At the HSE level, Cd substituting for Ca in CaZnPtGe2 [I-4m2] (1 in 5) shows a near-Fermi-level density of states (DOS, window half-width ≈ 0.4 eV) of 0.269 states/eV per atom.
At the SOGGA level, ruthenium replacing titanium in h-TiAl2 (substituted fraction x = 1/12) shows a near-Fermi-level density of states (DOS, window half-width ≈ 0.4 eV) of 0.523 states/eV per atom.
According to BEEF-vdW, TiSiO4 [P6_3mc] has an average electron effective mass of 2.91 m₀.
According to PET-MAD-S 1.6+D3(BJ) (machine-learned potential), a neutral bismuth vacancy in Ga2PBi [I-42d] (32-atom cell, chemical potentials of the pure elements) has a ΔE_f of 2.7 eV.
According to HSEsol, the (100) surface plane of Cs2UO4 [I4/mmm] (film thickness 6.6 Å) has an electron affinity of 1.5 eV.
According to SOGGA, Se substituting for B in Sc3TlB [R-3m] (1 in 7) (remark: doubtful: it includes the strain energy of another functional's geometry) has a substitution energy of -2.5 eV.
According to GGA-PBEsol, bismuth replacing germanium (site 2 of 3) in Ge2Si [C222_1] (substituted fraction x = 1/32) has a substitution energy of 1.1 eV.
According to HSE, the (110) surface plane of Ru3PtGeSi3 [P4mm] (film thickness 8.5 Å) has a work function φ of 4.9 eV.
At the HSE level, the (11-20) surface plane of rhombohedral La2CoMnO6 (film thickness 5.5 Å) shows an IP of 6.5 eV.
According to GGA-PBEsol, USn3 [Pm-3m] (remark: not the ground state) has a cell volume per atom of 23 Å3/atom. In experiments on it, the volume is 24.49 Å³/atom (diffraction).
According to HSE, RbNa4I5 [C2/m] has a cell volume per atom of 38 Å3/atom.
At the GGA-PBEsol level, the (11-20) surface plane of InAlSb2 [R3m] (film thickness 6.7 Å) shows an IP of 4.8 eV.
At the TM level, the (110) surface of VMnRuCo [F-43m] (8.2 Å film) (remark: doubtful) shows a work function φ of 4.8 eV.
At the GGA-PBEsol level, a (110) film of MgScGa (about 9 Å thick) shows an electron affinity of 3.8 eV.
At the PET-OMat-S (machine-learned potential) level, HfIn2 [Cmmm] shows a bulk modulus B of 81 GPa.
According to PET-OMat-S (machine-learned potential), the (10-10) surface plane of Ca3CuIn3Si2 [P-62m] (film thickness 6.2 Å) has a surface energy γ of 0.9 J m-2.
At the SevenNet-0 (machine-learned potential) level, a neutral Fe-on-Nb antisite (12-fold site) in Nb5Fe4Si4 [I4/m] (26-atom cell, from the pure elements) shows a ΔE_f of 1.5 eV.
According to HSE12s, Sr2CoCuP2 [P-6m2] (remark: doubtful: the run may have ended in a false, metastable or unconverged electronic or spin state) has a calculated VBM–CBM gap of 0.0 eV.
According to HSE, hafnium replacing bismuth in paraguanajuatite (Bi2Se3) (substituted fraction x = 1/14) (remark: doubtful: it includes the strain energy of another functional's geometry) has a substitution energy of -2.4 eV.
According to HSE, a neutral selenium vacancy in Y2MnSe4 [Fd-3m] (28 atoms per supercell) (remark: doubtful: the moment doesn't fit the electron count, so bands are partly filled on this k-mesh) has a calculated largest energy gap near the Fermi level of 1.306 eV, a calculated HOMO-LUMO energy gap ΔE_HL of 0.000 eV, a total magnetic moment per cell of 18.5 μB and a highest spin moment of any atom of 4.516 μB.
According to HSE, Cl substituting for Se (site 1 of 3) in a sheet of In6TeS2Se3 (11.1% Cl) (remark: doubtful: the k-mesh, or the interpolation on it, may be too coarse) has a calculated largest energy gap near the Fermi level of 2.005 eV.
At the BEEF-vdW level, the (101) surface plane of Ti4TaCo5 [P4/mmm] (film thickness 11.4 Å) shows a near-Fermi-level density of states (DOS, window half-width ≈ 0.2 eV) of 0.991 states/eV per atom, a spin polarization near the Fermi level of 34.55 % and a highest spin moment of any atom of 1.219 μB.
At the r²SCAN level, silicon replacing zinc in chalcopyrite ZnSnAs2 (substituted fraction x = 1/10) (remark: doubtful) shows a substitution energy of 1.9 eV.
At the r2SCAN+rVV10 level, a neutral native bromine interstitial in Ba2CN2Br2 [C2/m] (28 atoms per supercell) shows a total magnetic moment per cell of 1 μB and a highest spin moment of any atom of 0.109 μB.
According to HSEsol, rubidium replacing strontium in orthorhombic SrCuO2 (12.5% Rb doping) has a near-Fermi-level density of states (DOS, window half-width ≈ 0.4 eV) of 0.111 states/eV per atom.
At the HISS level, the (110) surface plane of KBaSb [F-43m] (film thickness 8.6 Å) shows a calculated VBM–CBM gap of 1.2 eV.
According to rev-vdW-DF2, Hf substituting for Ti in ZrTiGe [I4/mmm] (1 in 10) has a near-Fermi-level density of states (DOS, window half-width ≈ 0.4 eV) of 0.937 states/eV per atom.
According to rVV10, Ni2PTe2 [P6_3/mmc] has a cell volume per atom of 20 Å3/atom.
According to r²SCAN, the (110) surface plane of Sr2AgBi [Fm-3m] (film thickness 5.6 Å) has an electron affinity of 2.8 eV.
According to HSE, tin replacing phosphorus in Sr2CaP2O8 [R-3m] (substituted fraction x = 1/8) (remark: doubtful: it includes the strain energy of another functional's geometry) has a substitution energy of 9.1 eV.
At the HSE level, the (001) surface plane of TlCdBr3 [Pnma] (film thickness 15.2 Å) shows a calculated direct band gap of 4.008 eV.
At the DFT-LDA level, titanium replacing plutonium in C15 PuPt2 (substituted fraction x = 1/8) shows a near-Fermi-level density of states (DOS, window half-width ≈ 0.4 eV) of 2.111 states/eV per atom, a spin polarization near the Fermi level of 75.41 %, a total magnetic moment per cell of 36.55 μB and a highest spin moment of any atom of 4.905 μB.